DFT results

Crystal, Space group, Method, Hydrostatic bulk modulus [GPa], measured
Y4GaS2, Cmcm, DFT (r2SCAN), 78.0, -
Ca8InN4, I4/m, DFT (r2SCAN), 50.8, -
Pd4Pt2Au, C2/m, DFT (r2SCAN), 194, -
γ-Ge3N4, -, DFT (r2SCAN), 247, bulk modulus = 322 GPa (laser ultrasonics)